Within r2SCAN+D3(BJ), Br3 Si1 in C2/m, no. 12 (+2.25% shear strain between [100] and [010]) is found to have a lowest zone-center optical phonon frequency (negative if imaginary) of 21.20 cm^-1. Within PBE, Co2 Cu1 Mo1 in P4/mmm, no. 123 is found to have a N(E) within ~0.2 eV of EF of 1.111 states/eV per atom and a mean Fermi speed of 2.598 10⁵ m/s. N1 V1 in P6_3mc, no. 186 (+1.5% biaxial strain in the (0001) plane, other dimensions held) was studied in PET-MAD-S 1.6 (machine-learned potential), where its E_strain equals 6.328 meV/atom and its mean in-plane stress σ∥ (positive = tensile) equals 6.184 GPa. Ge2 Ni3 Pt1 Si2 in Pm, no. 6 (+1% uniaxial strain along [010], other dimensions held) was studied in PBEsol, where its average nearest-neighbour interatomic distance equals 2.334 Å, its minimum first-shell distance around Ge equals 2.312 Å and its largest Ge–ligand distance in the first coordination shell equals 2.908 Å. As1 Ga3 N1 P1 in P3m1, no. 156 was studied in PBE, where its volume equals 19.0 Å^3/atom. Co1 Mo2 Ru5 in Amm2, no. 38 (-1% biaxial strain in the (010) plane) was studied in PBE, where its largest Ru–ligand distance in the first coordination shell equals 2.828 Å and its lattice strain Δd/d0 of the (010) planes equals 0.785 %. Ga3 In1 P4 in R3m, no. 160 was studied in PBEsol, where its me* equals 0.12 m_e. Experimentally, ScBa2TaO6 (Fm-3m) has a band gap of 4.66 eV (powder, diffuse reflectance). double perovskite ScBa2TaO6 (P4/mmm order with 100% unlike pairs) was studied in PW91, where its computed E_gap equals 3.00 eV. Ir1 O8 Ru3 in C2/m, no. 12 was studied in r2SCAN, where its volume equals 10.5 Å^3/atom. Ga4 S1 Se2 Te1 in P3m1, no. 156 was studied in PET-OMat-S+D3(BJ) (machine-learned potential), where its B0 equals 30 GPa. Within PBEsol, Au2CuIn in P3m1 is found to have a computed E_gap of 0.00 eV. Within AM05, Pt1 Sn1 Th1 in F-43m, no. 216 (remark: doubtful) is found to have a static relative permittivity of 27.4.